First-principles data

CrAu5 (#65) (on the lattice of WAu5) was studied in MACE-MPA-0 (machine-learned potential) (remark: without LO-TO splitting), where its top optical phonon equals 169 cm-1.

Within MACE-MPA-0 (machine-learned potential), Ba2AlTaO6 (#123) (remark: without LO-TO splitting) is found to have a top optical phonon of 657 cm-1.

Within PBEsol, NaLuS2 (#166) (remark: without LO-TO splitting) is found to have a top optical phonon of 283 cm-1.

ordered Sc0.75Al0.25N (#221) (at 2 GPa) was studied in PBEsol (remark: without LO-TO splitting), where its top optical phonon equals 566 cm-1.

Within PET-OMat-S (machine-learned potential), BeHg3S2Te2 (#160) (on the lattice of BeCd3S2Te2) (remark: without LO-TO splitting) is found to have a top optical phonon of 572 cm-1.

Within HSE06, Ti2Al (#189) (remark: without LO-TO splitting) is found to have a top optical phonon of 392 cm-1.

Within r²SCAN, CaB2O4 (#66) (remark: without LO-TO splitting) is found to have a top optical phonon of 1248 cm-1.

Ba4O3F2 (#12) was studied in PBEsol (remark: without LO-TO splitting), where its top optical phonon equals 365 cm-1.

BaMgGaSn2 (#119) was studied in PBEsol (remark: without LO-TO splitting), where its top optical phonon equals 220 cm-1.

Within r2SCAN+D3(BJ), PN2F5 (#1) (remark: doubtful; without LO-TO splitting) is found to have a top optical phonon of 2417 cm-1.

Within r²SCAN, AgCuCdGeS4 (#82) (remark: without LO-TO splitting) is found to have a top optical phonon of 367 cm-1.

Within PET-OMat-S (machine-learned potential), CaHfIr2Al (#119) (remark: without LO-TO splitting) is found to have a top optical phonon of 304 cm-1.

Within PBEsol, CsHS (#11) (remark: without LO-TO splitting) is found to have a top optical phonon of 2571 cm-1.

ordered CsSr0.5Ca0.5I3 (#225) was studied in BEEF-vdW (remark: without LO-TO splitting), where its top optical phonon equals 160 cm-1.

CIN (#160) was studied in LDA (remark: without LO-TO splitting), where its top optical phonon equals 2199 cm-1. When CIN (R3m) is measured, the highest zone-centre phonon is 2172 cm⁻¹ (78 K, Raman).

NaAcSbH (P-6m2) was studied in SevenNet-l3i5+D3(BJ) (machine-learned potential) (remark: without LO-TO splitting), where its top optical phonon equals 807 cm-1.

ZnScGaSe3Te (#1) (on the lattice of ZnAlGaSe3Te) was studied in r²SCAN (remark: without LO-TO splitting), where its top optical phonon equals 305 cm-1.

Within PET-MAD-S 1.6 (machine-learned potential), Ba2Au3Si (#25) (remark: without LO-TO splitting) is found to have a top optical phonon of 313 cm-1.

Ti2MoB6 (#191) was studied in MACE-MPA-0 (machine-learned potential) (remark: without LO-TO splitting), where its top optical phonon equals 896 cm-1.

LiNO3 (R-3c) was studied in SevenNet-l3i5 (machine-learned potential) (remark: without LO-TO splitting), where its top optical phonon equals 1351 cm-1. Experimentally, it has a highest zone-centre phonon of 1385 cm⁻¹ (single crystal, polarized Raman spectroscopy).

Sc2N (P63mc) (+2.4% biaxial strain in the (11-20) plane) was studied in HSE06 (remark: without LO-TO splitting), where its top optical phonon equals 457 cm-1.

TiCu2 (#227) was studied in SevenNet-l3i5 (machine-learned potential) (remark: without LO-TO splitting), where its top optical phonon equals 375 cm-1.

Within PET-MAD-S 1.6+D3(BJ) (machine-learned potential), AsSeCl (#156) (at 1 GPa) (remark: without LO-TO splitting) is found to have a top optical phonon of 283 cm-1.

Within N12, β-Ti3Au (#223) (remark: without LO-TO splitting) is found to have a top optical phonon of 290 cm-1.

Within HSE06, Sr2CuO3 (#71) (-2% uniaxial strain along [001]) (remark: without LO-TO splitting) is found to have a top optical phonon of 521 cm-1.

Ba2ZnSbO6 (Fm-3m) was studied in SevenNet-0 (machine-learned potential) (remark: without LO-TO splitting), where its top optical phonon equals 576 cm-1.

Zr3NbC2N2 (P-6m2) was studied in PET-OMAD-S (machine-learned potential) (remark: without LO-TO splitting), where its top optical phonon equals 680 cm-1.

Within SevenNet-0 (machine-learned potential), CrB-type NbB (Cmcm) (-1.6% biaxial strain in the (001) plane) (remark: without LO-TO splitting) is found to have a top optical phonon of 599 cm-1.

Sr2Sc2Si2PN5 (#1) was studied in MACE-MPA-0+D3(BJ) (machine-learned potential) (remark: without LO-TO splitting), where its top optical phonon equals 808 cm-1.

W4NiGaC2 (#187) was studied in PBEsol (remark: without LO-TO splitting), where its top optical phonon equals 675 cm-1.

Within HSE06, WPt5 (#189) (remark: without LO-TO splitting) is found to have a top optical phonon of 188 cm-1.

Within MACE-MPA-0 (machine-learned potential), EuVNiAs2 (#119) (remark: doubtful: it relaxed to a cell whose proportions differ from the given one's by over 8%; without LO-TO splitting) is found to have a top optical phonon of 278 cm-1.